First-principles data

1. δ-tantalum nitride (Fm3̄m): r²SCAN highest mode slope 3.7 cm-1/GPa, highest mode Gruneisen parameter 3.30, least Gruneisen parameter of modes from 50 cm-1 3.3, bulk modulus 352 GPa; vs measured: TaN (P-6m2): bulk modulus = 369 GPa (powder, synchrotron XRD in a diamond anvil cell to 41 GPa)